According to HSE06, rhombohedral diantimony triselenide (remark: doubtful: the step to a band edge, which was taken from another method's bands, may not hold here) has a theoretical E$_{gap}$ of 0.00 eV. When Sb2Se3 (orthorhombic, (Sb2Se3)n ribbons along c, Pnma) is measured, the band gap is 1.29 eV (single crystal, 300 K, optical absorption).

According to HSE03, rubidium hexafluoroarsenate(V) (#148) has a theoretical E$_{gap}$ of 7.04 eV.

According to PBE, a sheet of Sb4Se3S3 has a theoretical E$_{gap}$ of 0.94 eV.

At the r2SCAN level, B2 TiOs shows a theoretical E$_{gap}$ of 0.00 eV. When it is measured, the band gap is 0 eV (B2, a metal, no gap).

According to LAK, BeHgZnTe$_3$(010) (#8) (8.5 Å film) has a theoretical E$_{gap}$ of 1.98 eV.

At the RPBE level, a (11$\bar{2}$0) thin film of ordered Sc$_{0.5}$In$_{0.5}$N (about 7 Å thick, with Y for the outermost Sc) shows a theoretical E$_{gap}$ of 1.19 eV.

At the HSE06 level, W$_2$SnMoS$_8$ (#25) shows a theoretical E$_{gap}$ of 0.00 eV.

According to PBE0@PBE, monoclinic InGaO$_3$(100) (19.1 Å film) has a theoretical E$_{gap}$ of 4.10 eV. Measurements on bulk InGaO3 (β-Ga2O3 type, C2/m) find a band gap of 3.3 eV (approximate).

According to HSE06@PBE, MgTa2O6 (P42/mnm) has a theoretical E$_{gap}$ of 4.81 eV. When MgTa2O6 (P42/mnm) is measured, the optical gap is 4.28 eV (at an unstated temperature, from the absorption edge in transmission, on a single crystal).

At the HSE06 level, niobium monoarsenide(110) (#109) (4.8 Å film) shows a theoretical E$_{gap}$ of 0.00 eV. Experimentally, bulk NbAs (I41md) has a band gap of 0 eV (a metal, no gap).

According to HSE06, rock-salt lead monotelluride has a theoretical E$_{gap}$ of 1.08 eV. Measurements on it find a band gap of 0.31 eV (direct).

According to HSEsol, an ultrathin sheet of CdI2-type stannic selenide (2 layers) has a theoretical E$_{gap}$ of 1.22 eV. As measured, bulk SnSe2 (P-3m1) has a band gap of 1.23 eV (piezoreflectance and absorption).

At the HSE06 level, HfThSi$_2$O$_8$(100) (#119) (10.3 Å film) shows a theoretical E$_{gap}$ of 5.79 eV.

According to BLYP+D3, ordered Ga$_{0.5}$Al$_{0.5}$Sb(11$\bar{2}$0) (#156) (6.6 Å film) has a theoretical E$_{gap}$ of 0.75 eV.

According to HSE06, AgCuCl$_2$ (#156) has a theoretical E$_{gap}$ of 2.08 eV.

According to HSE06@PBE, Ga$_4$Te$_2$SeS (#8) has a theoretical E$_{gap}$ of 1.06 eV.

At the PBEsol level, the (110) surface of Sc2PtZn (Fm-3m) (6.9 Å film) shows a theoretical E$_{gap}$ of 0.00 eV.

According to PBEsol, an ultrathin sheet of ordered Mo$_{0.75}$W$_{0.25}$Se$_2$ has a theoretical E$_{gap}$ of 1.54 eV.

According to HSE06, an ultrathin sheet of GeBi$_2$Te$_4$ (#166) (1 layer) has a theoretical E$_{gap}$ of 1.39 eV. As measured, bulk GeBi2Te4 (R-3m) has a band gap of 0.18 eV.

At the LDA level, delta-tungsten mononitride(11$\bar{2}$0) (7.1 Å film) shows a theoretical E$_{gap}$ of 0.00 eV.

According to PBEsol, ordered Hf$_{0.25}$Zr$_{0.75}$O$_2$ (#121) has a theoretical E$_{gap}$ of 4.09 eV.

At the PBEsol+D3 level, an ultrathin sheet of Cd$_3$Br$_4$Cl$_2$ (#2) (1 layer) shows a theoretical E$_{gap}$ of 3.40 eV.

According to HSEsol, GeSiN$_2$O (#4) has a theoretical E$_{gap}$ of 5.34 eV.

According to HSE06@PBE, the (11-20) surface of In3P2As (P3m1) (4.3 Å film) has a theoretical E$_{gap}$ of 2.34 eV.